PBEsol gives Ag [Fm-3m] a B0 of 119 GPa. In experiments on it, the bulk modulus is 102 GPa (fcc, 298 K, from elastic constants).

PET-OMat-S (machine-learned potential) predicts that Mo5N6Ru [P-3m1] has a B0 of 328 GPa.

PBE gives SiZr [Fm-3m] a B0 of 114 GPa.

MACE-MPA-0+D3(BJ) (machine-learned potential) gives CdGa4O8Zn [F-43m] a B0 of 165 GPa.

rVV10 predicts that PdSSe [P21/c] has a B0 of 44 GPa.

Stillinger-Weber (force field) predicts that Cd3S3SeZn [P3m1] has a B0 of 65 GPa.

PBEsol predicts that CaGe2HfMg [Cmmm] has a B0 of 80 GPa.

PET-MAD-S 1.6 (machine-learned potential) gives Pb6SeTe5 [P2/m] a B0 of 40 GPa.

LDA predicts that InN2Sc [R-3m] has a B0 of 210 GPa.

MACE-MPA-0 (machine-learned potential) predicts that beta-Co has a B0 of 206 GPa. In the lab, Co (Fm-3m) shows a bulk modulus of 182 GPa (300 K).

PET-OMat-S (machine-learned potential) predicts that Cd4Mn2S3Se3 [P3m1] has a B0 of 49 GPa.

LAK gives RbAlO2 [Fd-3m] a B0 of 103 GPa.

MACE-MPA-0 (machine-learned potential) predicts that BiFeLa2O6 [R-3] has a B0 of 93 GPa.

PBEsol predicts that CsF4Lu [R-3m] has a B0 of 59 GPa.

PET-MAD-S 1.6 (machine-learned potential) gives BaMg2Pb [P4/mmm] a B0 of 27 GPa.

MACE-MPA-0 (machine-learned potential) predicts that InGaAlSb3 [P3m1] has a B0 of 46 GPa.

MACE-MPA-0 (machine-learned potential) gives CuGaSeTe [P4/mmm] a B0 of 56 GPa.

PET-OMat-S (machine-learned potential) gives AlInN2 [R-3m] a B0 of 189 GPa.

MACE-MPA-0 (machine-learned potential) predicts that PtNiCuAl3 [P3m1] has a B0 of 159 GPa.

MACE-MPA-0 (machine-learned potential) gives cubic PdSe2 a B0 of 69 GPa.

PET-OMat-S (machine-learned potential) predicts that WCoGe [P-62m] has a B0 of 227 GPa.

SevenNet-0 (machine-learned potential) gives NaCl-type BiSc a B0 of 53 GPa.

PBE+D3(BJ) gives Br4CaCd [C2/m] a B0 of 17 GPa.

GFN1-xTB (tight binding) gives Ti3SiSe8 [C2/m] a B0 of 72 GPa.